* KCuVN2 (P-4m2), -2% uniaxial strain along [110]: SevenNet-0 (machine-learned potential) energy relative to the unstrained cell 2.666 meV/atom, uniaxial stress, positive in tension -2.844 GPa
* anatase-type tin(IV) oxide: vdW-DF2 volume 15 Å³ per atom [experiment: SnO2 (P42/mnm): volume = 11.92 Å³/atom (diffraction)]